DFT results

crystal, space group, method, theoretical energy band gap [eV], observed
MnGe2Te4, R-3m, HSE06, 0.00, -
tin monoxide, Pmn2_1, GW (G0W0 from r2SCAN), 2.47, SnO (P4/nmm): band gap 0.7 eV
CoRh2Pd, R3m, r2SCAN, 0.00, -
C4H18B10N2, C2/c, HSE06, 3.91, -
MnCr2Te6, C2/m, r2SCAN+rVV10, 0.00, -
Ba2BiMgO6, Fm-3m, r2SCAN, 0.00, -
antimony trifluoride, Imm2, HSE06, 6.63, SbF3 (Ama2): optical gap 4.3 eV (UV-vis-NIR absorption edge)
Ta4FeCo, I422, r2SCAN, 0.00, -
Ba2Pd4Sn3As, P-4m2, r2SCAN, 0.00, -
La6CoBr10, P-1, HSE06, 0.85, -
CaAl2Si2, P63/mmc, r2SCAN, 0.00, "CaAl2Si2 (CaAl2Si2 type, P-3m1): band gap 0 eV (a metal, no gap)"
Sc2HfTi3N6, C2/m, HSE06, 0.00, -
Mn4SnH2Si4B2O18, P-1, HSE06, 4.54, -
CsMgZn3As2P, Pmm2, HSE06, 0.95, -
K2HgAcF8, P-1, HSE06, 2.17, -
MnFeO(BO3), Pnma, HSE06, 1.52, -
Li3CeTh2Te6, C2/m, HSE06, 0.00, -
Li2Ba3I8, C2/m, r2SCAN+rVV10, 3.76, -
Ba4Ge2Bi5, P2/m, r2SCAN+rVV10, 0.00, -
LaVF5, C2/c, HSE06, 3.38, -
K3ZnF6, P-1, HSE06, 1.24, -
Rb3NpO4(OH)2·3H2O, C2/c, HSE06, 3.83, -
RbTlCoBr4, P2_1/m, HSE06, 3.96, -
AcBeBrF4, C2/m, HSE06, 5.29, -
La3AuGa3, C2/m, r2SCAN, 0.00, -
Li2PbThCl8, P-1, HSE06, 5.00, -
Rb2Li2CoO4, P-1, HSE06, 3.25, -
GeV2I6, C2/m, HSE06, 2.69, -
CaRh2Sn, Fm-3m, r2SCAN, 0.00, -
C32H20N4, P-1, HSE06, 2.30, -
Mg3MnSe4, Pmn2_1, HSE06, 3.42, -
Y3Mg3CuZnGa, P-6, r2SCAN, 0.00, -